Simulation summary

According to DFT-PBE, NaPt3Al (space group P6/mmm) has a lattice constant a of 5.512 Å, a lattice constant c of 6.669 Å, a density of 12.02 g/cm³, a mean distance to the nearest neighbour of 2.626 Å, a shortest distance from Pt to its first shell of neighbours of 2.497 Å and a longest distance from Pt to its first shell of neighbours of 2.497 Å.

At the DFT-PBE level, a sheet of InAsS4 shows a lattice constant a of 3.550 Å, a lattice constant b of 6.296 Å, a mean distance to the nearest neighbour of 2.457 Å, a height between the outermost atoms of 2.901 Å, a shortest distance from As to its first shell of neighbours of 2.399 Å and a longest distance from As to its first shell of neighbours of 2.472 Å.

At the DFT-PBE level, cubic perovskite BZO shows a lattice constant a of 4.231 Å, a density of 6.062 g/cm³, a mean distance to the nearest neighbour of 2.291 Å, a shortest distance from Ba to its first shell of neighbours of 2.992 Å and a longest distance from Ba to its first shell of neighbours of 2.992 Å. Experiment gives it a = 4.193 Å (cubic perovskite) and a density of 6.24 g/cm³ (cubic perovskite).

At the DFT-PBEsol level, ScHf2TaO8 (space group I-4) (biaxial ε∥ = +2%, (001) plane) shows a lattice constant a of 5.109 Å, a lattice constant c of 10.18 Å, a density of 8.889 g/cm³, a mean distance to the nearest neighbour of 2.015 Å, a shortest distance from Sc to its first shell of neighbours of 2.112 Å and a longest distance from Sc to its first shell of neighbours of 2.112 Å.

At the DFT-PBEsol level, InGa2Al2N5 (space group Cm) (ε_[001] = +2.4%, uniaxial) shows a lattice constant a of 16.66 Å, a lattice constant b of 3.178 Å, a lattice constant c of 4.639 Å, a density of 5.326 g/cm³, a mean distance to the nearest neighbour of 1.930 Å and a shortest distance from In to its first shell of neighbours of 2.124 Å.

At the PBE+D3(BJ) level, AlVAs2I2 (space group Cm) shows a lattice constant a of 15.08 Å, a lattice constant b of 3.692 Å, a lattice constant c of 6.028 Å, a density of 5.126 g/cm³, a mean distance to the nearest neighbour of 2.559 Å and a β of the conventional cell of 111.6 °.

According to DFT-PBEsol, La2FeAlO6 (space group P4/mmm) has a lattice constant a of 3.775 Å, a lattice constant c of 7.610 Å, a density of 6.992 g/cm³ and a mean distance to the nearest neighbour of 2.041 Å.

According to DFT-PBE, Ga4SbAs2P (space group P-42m) (biaxial ε∥ = +2%, (001) plane) has a lattice constant a of 5.933 Å, a lattice constant c of 5.695 Å, a density of 4.817 g/cm³, a mean distance to the nearest neighbour of 2.497 Å, a shortest distance from As to its first shell of neighbours of 2.528 Å and a longest distance from As to its first shell of neighbours of 2.528 Å.

At the DFT-PBEsol level, Sc2Fe17C3 (space group R-3m) (ε_[0001] = +1.2%, uniaxial) shows a lattice constant a of 8.274 Å, a lattice constant c of 12.43 Å, a density of 7.270 g/cm³, a mean distance to the nearest neighbour of 2.022 Å, a shortest distance from Fe to its first shell of neighbours of 1.816 Å and a longest distance from Fe to its first shell of neighbours of 2.979 Å.

According to DFT-PBE, IrSi (space group Pmmn) (at 8 GPa) has a lattice constant a of 2.842 Å, a lattice constant b of 3.676 Å, a lattice constant c of 5.130 Å, a density of 13.65 g/cm³, a mean distance to the nearest neighbour of 2.427 Å and a mean distance from the Ir site to its 10 nearest neighbours of 2.665 Å. Experimentally, IrSi (Pnma) at ambient pressure has a density of 13.1 g/cm³.

At the DFT (LDA) level, ZrMo2N3 (space group P6322) shows a lattice constant a of 5.013 Å, a lattice constant c of 5.705 Å, a density of 8.697 g/cm³, a mean distance to the nearest neighbour of 2.182 Å, a shortest distance from Mo to its first shell of neighbours of 2.167 Å and a longest distance from Mo to its first shell of neighbours of 2.212 Å.

At the DFT-r2SCAN level, ordered Hf0.5Ti0.5O2 (space group P-4m2) (under 3 GPa) shows a lattice constant a of 3.464 Å, a lattice constant c of 5.116 Å, a density of 7.854 g/cm³, a mean distance to the nearest neighbour of 1.974 Å, a shortest distance from Ti to its first shell of neighbours of 1.951 Å and a longest distance from Ti to its first shell of neighbours of 1.951 Å. As measured, Hf0.5Ti0.5O2 (Pbcn) at ambient pressure has a density of 7.21 g/cm³.

At the DFT-PBEsol level, hexagonal-diamond germanium (space group P63/mmc) shows a lattice constant a of 4.008 Å, a lattice constant c of 6.602 Å, a density of 5.252 g/cm³, a mean distance to the nearest neighbour of 2.458 Å and a shortest distance from Ge to another atom of 2.458 Å. Experiment gives Ge (P63/mmc) a = 3.986, c = 6.577 Å (nanostructure, synchrotron X-ray diffraction). Experiment gives Ge (α, Fd-3m) a density of 5.32 g/cm³.

According to PBE+D3(BJ), Bi2Sb2P3I3 (space group Cm) (biaxial ε∥ = -1%, (001) plane) has a lattice constant a of 21.57 Å, a lattice constant b of 3.850 Å, a lattice constant c of 7.294 Å, a density of 6.256 g/cm³, a mean distance to the nearest neighbour of 2.716 Å and a shortest distance from Bi to its first shell of neighbours of 2.643 Å.

According to PBE+U, RbCoRhF6 (space group Imma) has a lattice constant a of 7.367 Å, a lattice constant b of 7.429 Å and a lattice constant c of 10.55 Å.

According to DFT-r2SCAN, Mg3SnSe2Te2 (space group Pmmm) (+0.75% uniaxial strain along [001]) has a lattice constant a of 4.092 Å, a lattice constant b of 5.980 Å, a lattice constant c of 8.314 Å, a density of 4.935 g/cm³, a mean distance to the nearest neighbour of 2.877 Å and a shortest distance from Mg to its first shell of neighbours of 2.805 Å.

At the DFT-PBE level, ordered PtSi0.5Ge0.5 (space group Pmc21) (ε_[100] = +0.75%, uniaxial) shows a lattice constant a of 3.712 Å, a lattice constant b of 6.094 Å, a lattice constant c of 5.728 Å, a density of 12.58 g/cm³, a mean distance to the nearest neighbour of 2.456 Å and a shortest distance from Si to its first shell of neighbours of 2.413 Å.

At the DFT-r2SCAN level, Si8C7Ge (space group Pm) (ε_[001] = -2.4%, uniaxial) shows a lattice constant a of 5.563 Å, a lattice constant b of 3.143 Å, a lattice constant c of 10.38 Å, a density of 3.537 g/cm³, a mean distance to the nearest neighbour of 1.890 Å and a shortest distance from Ge to its first shell of neighbours of 2.169 Å.

At the DFT-PBEsol level, K2GeAs2 (space group Ibam) (biaxial ε∥ = +1%, (001) plane) shows a lattice constant a of 7.012 Å, a lattice constant b of 13.41 Å, a lattice constant c of 6.533 Å, a density of 3.252 g/cm³, a mean distance to the nearest neighbour of 2.839 Å and a shortest distance from K to its first shell of neighbours of 3.400 Å. Experiment gives K2GeAs2 (Ibam) a = 7.028, b = 13.292, c = 6.548 Å (diffraction, on the paper's own axes).

According to DFT-PBE, SnPb2S3 (space group I4/mmm) (-0.75% uniaxial strain along [001]) has a lattice constant a of 4.219 Å, a lattice constant c of 17.75 Å, a density of 6.615 g/cm³, a mean distance to the nearest neighbour of 2.923 Å, a shortest distance from S to its first shell of neighbours of 2.901 Å and a longest distance from S to its first shell of neighbours of 3.027 Å.

At the DFT-PBEsol level, Ba2Hf2P3Cl3 (space group P-6m2) shows a lattice constant a of 6.693 Å, a lattice constant c of 6.151 Å, a density of 5.782 g/cm³ and a mean distance to the nearest neighbour of 2.730 Å.

According to DFT-PBE, CoFe (space group C2/m) (ε_[010] = +1.5%, uniaxial) has a lattice constant a of 4.899 Å, a lattice constant b of 8.121 Å, a lattice constant c of 4.896 Å, a density of 8.315 g/cm³, a mean distance to the nearest neighbour of 2.440 Å and a shortest distance from Co to its first shell of neighbours of 2.427 Å. As measured, unstrained CoFe (phase not stated) has a density of 8031 kg/m³, or 8.031 g/cm³.

According to DFT-PBEsol, ScInGaN3 (space group P3m1) has a lattice constant a of 3.167 Å, a lattice constant c of 7.641 Å, a density of 6.791 g/cm³, a mean distance to the nearest neighbour of 2.206 Å, a shortest distance from In to its first shell of neighbours of 2.289 Å and a longest distance from In to its first shell of neighbours of 2.309 Å.

At the DFT-PBEsol level, Ba2ZrPbO6 (space group P4/mmm) (ε_[001] = +2%, uniaxial) shows a lattice constant a of 4.214 Å, a lattice constant c of 8.588 Å, a density of 7.284 g/cm³, a mean distance to the nearest neighbour of 2.277 Å, a shortest distance from Zr to its first shell of neighbours of 2.090 Å and a longest distance from Zr to its first shell of neighbours of 2.107 Å.